As measured, InAs (P63mc) has a highest zone-centre phonon of 217.2 cm⁻¹ (nanostructure, 78 K, Raman scattering). With DFT (PBEsol), we obtain for wurtzite InAs (P63mc) (remark: without LO-TO splitting) a highest Γ-point phonon frequency of 210 cm⁻¹. Calculations on TaNbN2 (Pmm2) with DFT (PBEsol) (remark: without LO-TO splitting) yield a highest Γ-point phonon frequency of 588 cm⁻¹. Calculations on InBAsP (Pmm2) with DFT (PBEsol) (remark: without LO-TO splitting) yield a highest Γ-point phonon frequency of 590 cm⁻¹. With DFT (PBEsol), we obtain for NaCu3O2 (R-3m) (at 2.5 GPa) (remark: without LO-TO splitting) a highest Γ-point phonon frequency of 686 cm⁻¹. Measurements on unstrained SnO2 (rutile, P42/mnm) find a highest zone-centre phonon of 779.5 cm⁻¹ (powder, 80 K, Raman spectroscopy). With MACE-MPA-0 (machine-learned potential), we obtain for rutile SnO2 ((001) in-plane biaxial strain of +2%, no out-of-plane cell relaxation) (remark: without LO-TO splitting) a highest Γ-point phonon frequency of 661 cm⁻¹. Calculations on Au2AlSn (P-6m2) (under uniaxial strain of -2.25% in the [0001] direction, other dimensions fixed) with DFT (PBEsol) (remark: without LO-TO splitting) yield a highest Γ-point phonon frequency of 212 cm⁻¹. Experiment gives unstrained Cu2O (Pn-3m) a highest zone-centre phonon of 79 meV (Γ4- (Γ15-) mode). Calculations on Cu2O (Pn-3m) (+2.4% isotropic strain within the (110) plane) with PET-MAD-S 1.6 (machine-learned potential) (remark: without LO-TO splitting) yield a highest Γ-point phonon frequency of 660 cm⁻¹. Experiment gives BP (zinc blende, F-43m) a highest zone-centre phonon of 794 cm⁻¹ (300 K, Raman scattering). Calculations on wurtzite BP (P63mc) with DFT (PBEsol) (remark: without LO-TO splitting) yield a highest Γ-point phonon frequency of 807 cm⁻¹. Calculations on Ba2ZrTiO6 (Fm-3m) (-2% isotropic strain within the (001) plane) with rigid-ion Morse (force field) (remark: without LO-TO splitting) yield a highest Γ-point phonon frequency of 900 cm⁻¹. Calculations on Hg6S3Se2Te (P3m1) with MACE-MPA-0 (machine-learned potential) (remark: without LO-TO splitting) yield a highest Γ-point phonon frequency of 242 cm⁻¹. Calculations on FePdPt2 (P4/mmm) with EAM (force field) (remark: not the ground state; without LO-TO splitting) yield a highest Γ-point phonon frequency of 219 cm⁻¹. Calculations on SnCO4 (P321) with DFT (PBEsol) (remark: without LO-TO splitting) yield a highest Γ-point phonon frequency of 1294 cm⁻¹. With PBEsol+D3, we obtain for In2SeS (P63mc) (remark: without LO-TO splitting) a highest Γ-point phonon frequency of 281 cm⁻¹. Calculations on GaAl2N3 (P3m1) (using the ScAl2N3 cell parameters) with CHGNet 0.3.0+D3(BJ) (machine-learned potential) (remark: without LO-TO splitting) yield a highest Γ-point phonon frequency of 654 cm⁻¹. As measured, SiC (F-43m) has a highest zone-centre phonon of 797.5 cm⁻¹ (3C (zinc blende), 292 K, FTIR reflectance). With PET-MAD-S 1.6 (machine-learned potential), we obtain for 3C-SiC (F-43m) (remark: without LO-TO splitting) a highest Γ-point phonon frequency of 756 cm⁻¹. With DFT (PBEsol), we obtain for K2CdZnAs2 (P-6m2) (remark: without LO-TO splitting) a highest Γ-point phonon frequency of 223 cm⁻¹. With MACE-MPA-0 (machine-learned potential), we obtain for CaCdSnH2 (P3m1) (remark: without LO-TO splitting) a highest Γ-point phonon frequency of 1256 cm⁻¹. With PET-OMAD-S (machine-learned potential), we obtain for Sn2SiGe3 (Cm) (remark: without LO-TO splitting) a highest Γ-point phonon frequency of 408 cm⁻¹. Calculations on RhSn (P63/mmc) with AM05 (remark: without LO-TO splitting) yield a highest Γ-point phonon frequency of 210 cm⁻¹. With DFT (PBE), we obtain for Mo2Al3 (I4/mmm) (remark: without LO-TO splitting) a highest Γ-point phonon frequency of 338 cm⁻¹. Calculations on HfCr3N4 (Cmmm) with MACE-MPA-0 (machine-learned potential) (remark: without LO-TO splitting) yield a highest Γ-point phonon frequency of 526 cm⁻¹. Calculations on CsCl-type RuTa with DFT (PBEsol) (remark: without LO-TO splitting) yield a highest Γ-point phonon frequency of 143 cm⁻¹. As measured, Si (P63/mmc) has a highest zone-centre phonon of 516 cm⁻¹ (4-layer polytype, powder, Raman at room temperature). With PET-OMat-S (machine-learned potential), we obtain for hexagonal diamond Si (P63/mmc) (remark: without LO-TO splitting) a highest Γ-point phonon frequency of 506 cm⁻¹. Calculations on MoSi2-type Hf2Cu with DFT (PBEsol) (remark: without LO-TO splitting) yield a highest Γ-point phonon frequency of 162 cm⁻¹.